* monoclinic Cu2CdSnSSe3 [#8], +3% uniaxial strain along [010], other dimensions held: DFT-r2SCAN (remark: without LO-TO splitting) ω_max(Γ) 301 cm⁻¹
* tetragonal lanthanum indium telluride (La2InTe) [#123]: PET-OMat-S (machine-learned potential) (remark: without LO-TO splitting) ω_max(Γ) 130 cm⁻¹
* trigonal TiPt2S3Se3 [#156]: r2SCAN+D3(BJ) (remark: without LO-TO splitting) ω_max(Γ) 339 cm⁻¹
* orthorhombic V-Rh-Ir compound VRh2Ir [#40]: PET-OMat-S (machine-learned potential) (remark: without LO-TO splitting) ω_max(Γ) 256 cm⁻¹
* YInOSe2 [P4/nmm]: MACE-MPA-0 (machine-learned potential) (remark: without LO-TO splitting) ω_max(Γ) 452 cm⁻¹
* tetragonal Sc-Zn-Al compound Sc3ZnAl2 [#123], -1.5% biaxial strain in the (110) plane: DFT-HSE06 (remark: without LO-TO splitting) ω_max(Γ) 300 cm⁻¹
* tetragonal strontium niobium oxide (Sr2NbO4) [#139], at 10 GPa: MACE-MPA-0 (machine-learned potential) (remark: without LO-TO splitting) ω_max(Γ) 670 cm⁻¹
* BaSrSbI [R3m]: HISS (remark: without LO-TO splitting) ω_max(Γ) 127 cm⁻¹
* zinc-blende BP [#216]: DFT-PBEsol (remark: without LO-TO splitting) ω_max(Γ) 810 cm⁻¹; vs experimental value: highest zone-centre phonon 794 cm⁻¹ (zinc blende, 300 K, Raman scattering)
* monoclinic hafnium vanadium selenide (HfVSe4) [#10]: r2SCAN+D3(BJ) (remark: without LO-TO splitting) ω_max(Γ) 254 cm⁻¹
* rhombohedral CdIn4P4Se [#160]: DFT-r2SCAN (remark: without LO-TO splitting) ω_max(Γ) 327 cm⁻¹
* cubic Mg-Zr-Cu-Zn compound MgZrCuZn [#216]: DFT-HSE06 (remark: without LO-TO splitting) ω_max(Γ) 263 cm⁻¹
* orthorhombic Sb2Se3 [#62], -3% biaxial strain in the (100) plane: r2SCAN+D3(BJ) (remark: without LO-TO splitting) ω_max(Γ) 232 cm⁻¹; vs experimental value: unstrained Sb2Se3 (orthorhombic Pbnm, Pnma): highest zone-centre phonon 213.3 cm⁻¹ (single crystal, Raman spectroscopy)
* cubic Mg3PCl3 [#221]: DFT-r2SCAN (remark: without LO-TO splitting) ω_max(Γ) 337 cm⁻¹
* cubic CdO2 [Pa-3]: DFT-PBEsol (remark: without LO-TO splitting) ω_max(Γ) 862 cm⁻¹
* CdSe [Fm-3m], -1% biaxial strain in the (001) plane: DFT-HSE06 (remark: without LO-TO splitting) ω_max(Γ) 99 cm⁻¹; vs experimental value: unstrained CdSe (wurtzite, P63mc): zone-centre TO phonon 166 cm⁻¹ (single crystal, A1)